| Crystal | Space group | Case | Theory | Remark | Result | lab value |
|---|---|---|---|---|---|---|
| ordered MoSe0.25Te1.75 | Pm | (001) biaxial strain, ε = +3% | rev-vdW-DF2 | - | largest Mo–ligand distance in the first coordination shell 2.768 Å; strain along the (001) plane normal -1.574 % | - |
| C2GeSi | C2/m | at 1.5 GPa | PBE | - | largest Ge–ligand distance in the first coordination shell 2.081 Å; volumetric strain -1.101 % | - |
| ordered CuIn0.5Al0.5O2 | C2/m | - | PBEsol | - | formation energy per atom -1.6 eV atom⁻¹ | - |
| HgPt2S3 | P-3m1 | - | MACE-MPA-0 (machine-learned potential) | - | volume per atom 20 Å³/atom | - |
| fluorite-type LuH2 | - | - | PET-OMat-S (machine-learned potential) | without LO-TO splitting | highest optical phonon frequency at Γ 1188 1/cm | highest zone-centre phonon 1200 cm⁻¹ (powder, Raman spectroscopy) |
| MnS2 | Fd-3m | +0.75% uniaxial strain along [111] | PBEsol | - | density of states within about 0.4 eV of the Fermi energy 0.393 states/eV per atom; near-EF spin polarization -9.78 %; largest on-site spin moment 2.646 Bohr magnetons; strain energy per atom 0.130 meV atom⁻¹; uniaxial stress (tension positive) 0.392 GPa | unstrained MnS2 (Pa-3): ordered moment 5 μB (for Mn, 4.2 K) |
| CdPbS2 | R3m | constrained to the PbCdSe2 lattice | PBE | - | avg. NN distance rNN 2.740 Å; S-site bond distance averaged over the first neighbor shell 2.760 Å | - |
| Co6WTa | P-6m2 | (11-20) biaxial strain, ε = +1.5% | PBE | - | density of states within about 0.2 eV of the Fermi energy 0.981 states/eV per atom | - |
| Mn4GaAlP4 | C2/m | - | WC | - | magnetization M 0.2 μB/atom | - |
| MoTaS2Se2 | P3m1 | (0001) biaxial strain, ε = -1.5% | r2SCAN | - | density of states within about 0.4 eV of the Fermi energy 0.336 states/eV per atom | - |
| NbCuO3 | R-3c | - | r2SCAN | doubtful | directional harmonic mean hole mass ⟨1/mh*⟩⁻¹ 2.148 m0 | - |
| L12 AuCu3 | - | - | AM05 | - | volume per atom 13 Å³/atom | volume 13.08 Å³/atom (diffraction) |
| ordered InCl0.5Br0.5 | - | 2D form | r2SCAN | - | conduction-band effective mass 0.38 m0 | - |
| Ni2FeMn | Pmmm | - | PBE | - | magnetization M 1.9 μB/atom | - |
| AlN | - | 2D form, biaxial strain ε∥ = +1.6% | r2SCAN+rVV10 | - | calculated Eg^dir 4.032 eV | - |
| alpha2-AlTi3 | - | - | PBE | - | volume per atom 17 Å³/atom | volume 16.72 Å³/atom (300 K, diffraction) |
| ScIn2GaN4 | Cm | -1% biaxial strain in the (001) plane | PBEsol | - | largest Sc–ligand distance in the first coordination shell 2.126 Å; strain along the (001) plane normal 0.969 % | - |
| cubic perovskite ZnRbF3 | Pm-3m | (110) biaxial strain, ε = +1% | PBEsol | without LO-TO splitting | highest optical phonon frequency at Γ 374 1/cm | - |
| SnSiO4 | C2/m | - | mBJ | - | directional harmonic mean hole mass ⟨1/mh*⟩⁻¹ 1.855 m0 | - |
| NiCoFeV | Pmmm | - | PBE | doubtful | formation energy per atom -0.2 eV atom⁻¹ | - |
| NiIrGeSi | Pmn21 | sheared by +1.5% between the [010] and [001] axes | PBEsol | - | avg. NN distance rNN 2.382 Å; minimum distance from Ge to its nearest neighbors 2.392 Å; largest Ge–ligand distance in the first coordination shell 2.820 Å | - |
| ScTaO4 | Cmmm | - | PBEsol | - | directional harmonic mean hole mass ⟨1/mh*⟩⁻¹ 2.103 m0 | - |
| LaGdCuO4 | I4mm | -1.5% biaxial strain in the (001) plane | MACE-MPA-0 (machine-learned potential) | - | volume per atom 14 Å³/atom | - |
| ordered Zr0.25Ti0.75Si0.5Ge0.5 | Pm | (010) biaxial strain, ε = -0.8% | PBE | - | calculated band gap 0.0 eV | - |